DFT results

Task: estimate the r²SCAN+rVV10 result for orthorhombic stannous bromide (space group Pnma, #62).
Answer: volume 35.3 Å³/atom

Task: estimate the DFT (r2SCAN) result for orthorhombic Al₂NiMg (space group Cmcm, #63).
Answer: formation energy -0.37 eV/atom

Q: What does r²SCAN+rVV10 give for orthorhombic diarsenic trisulfide (space group Cmc2₁, #36)?
A: The formation energy is -0.16 eV/atom.
Measurements on As2S3 (α, orpiment, P21/c) find a formation enthalpy of -85.8 kJ/mol, or -0.178 eV/atom (298.15 K).

Q: What does r²SCAN+rVV10 give for orthorhombic AgLi₃S₂ (space group Ibam, #72)?
A: The density-of-states mass of the electrons is 0.67 mₑ, the electron mass in the lightest direction is 0.42 mₑ, the electron mass in the heaviest direction is 0.44 mₑ, the electrons' distance to the next band at their edge is 0.65 eV, the density-of-states mass of the holes is 0.64 mₑ and the hole mass in the lightest direction is 0.35 mₑ.

Q: What does a learned potential, quasi-harmonic to first order, on a structure that the potential relaxed and DFT didn't give for tetragonal ordered TmHg₂Cd₀.₅Zn₀.₅ (space group P4/mmm, #123)?
A: The mean linear thermal expansion at 300 K by a learned potential is 20.8 10⁻⁶/K, the mean Grüneisen parameter at 300 K by a learned potential is 2.53, the thermal pressure coefficient at 300 K by a learned potential is 4.89 MPa/K, the thermal expansion along a at 300 K by a learned potential is 21.3 10⁻⁶/K, the thermal expansion along b at 300 K by a learned potential is 21.3 10⁻⁶/K and the thermal expansion along c at 300 K by a learned potential is 19.9 10⁻⁶/K.

Task: estimate the hybrid DFT (HSE06) result for InGeS (space group R-3m).
Answer: calculated least direct gap 1.05 eV

Task: estimate the DFT (r2SCAN) result for TaSeS (space group P63/mmc).
Answer: magnetic moment 0.00 μB/atom

Q: What does DFT (r2SCAN) give for hexagonal Au₅Cu (space group P-62m, #189)?
A: The magnetic moment is 0.00 μB/atom.

Q: What does r²SCAN+rVV10, for one domain at 0 K give for orthorhombic zinc dichloride (space group Pna2₁, #33)?
A: The size of the longitudinal piezoelectric coefficient d along c is 9.4 pC/N.

Q: What does hybrid DFT (HSE06) give for trigonal cesium hexafluorozirconate (space group P-3m1, #164)?
A: The calculated band gap is 9.18 eV.

Q: What does a learned potential, harmonic, on a structure that the potential relaxed and DFT didn't give for tetragonal NaKSe (space group P4/nmm, #129) (element: K)?
A: The lowest optical phonon at Γ (negative if imaginary) by a learned potential is 85 cm⁻¹, the highest phonon at Γ without the LO shift by a learned potential is 217 cm⁻¹, the lowest phonon among the waves that double the cell (negative if imaginary) by a learned potential is 35 cm⁻¹, the most imaginary phonon (negative, or 0 if there is none) by a learned potential is 0 cm⁻¹, the top of the phonon spectrum by a learned potential is 235 cm⁻¹ and the mean phonon frequency by a learned potential is 128 cm⁻¹.

Task: estimate the r²SCAN+rVV10 result for rhombohedral TlCs₂SbI₆ (space group R-3, #148).
Answer: magnetic moment 0.00 μB/atom

Task: estimate the DFT (LDA) result for Pd2TeSe6 (space group R-3).
Answer: volume 20.2 Å³/atom

Q: What does DFT (r2SCAN) give for orthorhombic Li₂NaH₃ (space group Cmc2₁, #36)?
A: The volume is 11.7 Å³/atom.

Q: What does DFT-PBEsol give for Ca2Cu3ZnSi4 (space group P-4m2)?
A: The density is 4.64 g/cm³ and the states at Fermi level is 0.26 per eV per atom.

Task: estimate the DD-r²SCANH with spin-orbit coupling result for β-niobium oxynitride.
Answer: calculated band gap 2.72 eV
In experiments on NbON (P21/c), the band gap is 2.1 eV (film).

Q: What does r²SCAN, averaged at 300 K give for rhombohedral NbBiBa₂O₆ (space group R-3, #148)?
A: The mean hole mass is 0.43 mₑ.

Q: What does r²SCAN, harmonic give for cubic ordered BaHf₀.₅Ti₀.₅O₃ (space group Fm-3m, #225)?
A: The lowest optical phonon at Γ (negative if imaginary) by r2SCAN is 123 cm⁻¹, the highest phonon at Γ without the LO shift by r2SCAN is 786 cm⁻¹, the lowest phonon among the waves that double the cell (negative if imaginary) by r2SCAN is 90 cm⁻¹, the most imaginary phonon (negative, or 0 if there is none) by r2SCAN is 0 cm⁻¹, the top of the phonon spectrum by r2SCAN is 786 cm⁻¹ and the mean phonon frequency by r2SCAN is 296 cm⁻¹.

Q: What does r²SCAN+rVV10 give for monoclinic Nb₂O₃Br₃ (space group C2, #5)?
A: The density is 4.63 g/cm³, the energy above competing phases is 73 meV/atom and the cohesive energy is 5.32 eV/atom.

Task: estimate the DFT (r2SCAN) result for Tl2V4O10(TeO3) (space group P1).
Answer: volume 16.5 Å³/atom

Task: estimate the DD-r²SCANH with spin-orbit coupling result for CsScW2O8 (space group P-3m1).
Answer: excess of the least direct gap over the band gap by DD-r2SCANH 0.05 eV

Q: What does r²SCAN+rVV10 give for hexagonal BaNaSb (space group P-62m, #189)?
A: The density is 4.47 g/cm³, the energy above competing phases is -80 meV/atom and the cohesive energy is 3.12 eV/atom.

Task: estimate the DFT-PBEsol result for rhombohedral CaSrN (space group R3m, #160).
Answer: phonon-limited resistivity at 300 K along the best direction 7.47 μΩ cm, ratio of the highest to the lowest resistivity by direction 12.03, phonon-limited resistivity at 77 K by Ziman's formula 1.21 μΩ cm, rise of the phonon-limited resistivity with temperature at 300 K 0.40 % per K, Drude lifetime of the electrons at 300 K 66.4 fs and plasma energy in PBEsol 2.62 eV

Q: What does hybrid DFT (HSE06) give for triclinic LiC₅O₄N₂H₃·H₂O (space group P1, #1)?
A: The calculated least direct gap is 4.17 eV.